Computed values

rutile SnO<sub>2</sub>, +1% uniaxial strain along [001]
functional: DFT (LDA)
calculated smallest direct gap: 0.531 eV
experimental value: unstrained SnO2 (P42/mnm): band gap 3.5 eV (approximate)

2H-SnS<sub>2</sub> (P-3m1), -1.2% biaxial strain in the (0001) plane
functional: HSE06@PBE
calculated smallest direct gap: 2.704 eV
experimental value: unstrained SnS2 (P-3m1): smallest direct gap 2.88 eV (optical measurement)

ordered Zr<sub>0.5</sub>Ti<sub>0.5</sub>O<sub>2</sub> (I-4m2), +2.4% uniaxial strain along [110]
functional: DFT-PBEsol
calculated smallest direct gap: 2.468 eV
experimental value: unstrained Zr0.5Ti0.5O2 (alloy, Pbcn): band gap 3.65 eV (diffuse reflectance at room temperature)

Si3GeO8 (C2)
functional: DFT (LDA)
calculated smallest direct gap: 4.668 eV

NbTaO<sub>5</sub> (Pm), at 6 GPa
functional: HSE06@PBE
calculated smallest direct gap: 4.614 eV

ordered Hf<sub>0.25</sub>Zr<sub>0.75</sub>O<sub>2</sub> (I-42m)
functional: DFT-PBEsol
calculated smallest direct gap: 4.097 eV

Al<sub>2</sub>MgS<sub>2</sub>Se<sub>2</sub> (R-3m), -2.4% biaxial strain in the (0001) plane
functional: SCAN
calculated smallest direct gap: 3.202 eV

ordered Ga<sub>0.25</sub>Al<sub>0.75</sub>N (P-43m)
functional: GW (G0W0@PBE)
calculated smallest direct gap: 4.756 eV
experimental value: Ga0.25Al0.75N (alloy, wurtzite, P63mc): band gap 5.25 eV (film, 300 K, deep-UV photoluminescence)

PtRb<sub>2</sub>H<sub>6</sub> (Fm-3m), on the lattice of Cs2PtH6
functional: DFT-PBEsol
calculated smallest direct gap: 4.061 eV

SnZrGeSi<sub>3</sub>N<sub>8</sub> (R3m), +2.4% uniaxial strain along [0001], other dimensions held
functional: DFT-PBEsol
calculated smallest direct gap: 0.767 eV

GaSb-I
functional: B3PW91
calculated smallest direct gap: 0.633 eV
experimental value: band gap 0.67 eV (zincblende, 300 K)

ordered GaTe<sub>0.25</sub>Se<sub>0.5</sub>S<sub>0.25</sub> (P3m1)
functional: GW (G0W0@PBEsol)
calculated smallest direct gap: 1.331 eV

HfS<sub>2</sub>, atomically thin sheet
functional: DFT (LDA)
calculated smallest direct gap: 1.886 eV

In4SiGe3O14 (R-3m)
functional: DFT (LDA)
calculated smallest direct gap: 1.024 eV

perovskite-type NbRbO<sub>3</sub> (Amm2), -1.5% biaxial strain in the (001) plane
functional: GW (G0W0@PBE)
calculated smallest direct gap: 4.388 eV

alpha-Ge<sub>3</sub>N<sub>4</sub>
functional: DFT (LDA)
calculated smallest direct gap: 2.273 eV

SrSi<sub>2</sub> (Pnma)
functional: DFT (r2SCAN)
calculated smallest direct gap: 1.026 eV
experimental value: SrSi2 (P4132): smallest direct gap 0.04 eV (polycrystal, interband onset in infrared optical conductivity)

LaBrCl<sub>2</sub> (Pm)
functional: PBEsol0
calculated smallest direct gap: 5.868 eV

HfGeTiSiO8 (I-4m2), at 20 GPa
functional: hybrid DFT (HSE06)
calculated smallest direct gap: 3.654 eV

GaAgSe<sub>2</sub> (I-42d), on the lattice of AgGaS2
functional: PBE+D3(BJ)
calculated smallest direct gap: 0.778 eV
experimental value: unstrained GaAgSe2 (I-42d): band gap 1.79 eV (single crystal, 80 K, optical absorption edge)

wurtzite ZnS (P63mc), +1.5% uniaxial strain along [0001]
functional: GW (G0W0@PBEsol)
calculated smallest direct gap: 3.292 eV
experimental value: unstrained ZnS (2H, P63mc): band gap 3.91 eV (2 K, gap at Gamma)

TiZr<sub>2</sub>SiO<sub>8</sub> (Cmmm), -3% uniaxial strain along [100]
functional: DFT-PBEsol
calculated smallest direct gap: 1.657 eV

ε-GaTe
functional: r2SCAN+rVV10
calculated smallest direct gap: 1.004 eV
experimental value: GaTe (P63/mmc): smallest direct gap 1.45 eV (film, optical transmission)

ordered Na<sub>0.5</sub>K<sub>0.5</sub>Cl (R-3m)
functional: HSE06@PBE
calculated smallest direct gap: 6.224 eV